Simulation summary

Compound & Symmetry & Theory & Cell volume per atom [Å^3/atom] & experiment \\
\hline
AlPO$_{4}$-31 & - & r²SCAN & 17.6 & AlPO4 (P3121): volume 12.86 Å³/atom (diffraction) \\
trigonal Li$_{3}$Zr$_{4}$O$_{2}$ & No. 164 & r²SCAN & 17.7 & - \\
trigonal TiNb$_{5}$C$_{3}$ & No. 157 & r²SCAN & 13.9 & - \\
monoclinic Mg$_{4}$NiO$_{5}$ & No. 10 & r²SCAN+U & 9.5 & - \\
orthorhombic V$_{6}$O$_{11}$F & No. 38 & r²SCAN & 9.9 & - \\
Sc4Te4Se & I4/m & r²SCAN & 26.6 & - \\
tetragonal Sc$_{5}$In$_{7}$Sn$_{8}$ & No. 83 & r²SCAN & 23.6 & - \\
BaOsO3 & Pm-3m & PBEsol & 12.7 & - \\
trigonal Ca$_{7}$BeV$_{4}$O$_{12}$ & No. 156 & HSE06 & 12.0 & - \\
trigonal AlSi$_{2}$C$_{2}$N & No. 156 & r²SCAN & 10.4 & - \\
monoclinic GdY$_{17}$Ga$_{6}$O$_{36}$ & No. 8 & PBE0 & 13.2 & - \\
trigonal Ti$_{5}$S$_{6}$ & No. 164 & r²SCAN+rVV10 & 16.1 & - \\
triclinic CuPt$_{7}$Sn$_{8}$Te$_{8}$ & No. 1 & r²SCAN+rVV10 & 23.5 & - \\
triclinic IrNb$_{3}$Mo$_{2}$Te$_{8}$ & No. 1 & r²SCAN+rVV10 & 26.5 & - \\
tetragonal Rb$_{4}$LiSc$_{2}$CuP$_{4}$ & No. 111 & r²SCAN+rVV10 & 25.3 & - \\
Ca4LaV3O13 & P21/m & r²SCAN+U & 13.9 & - \\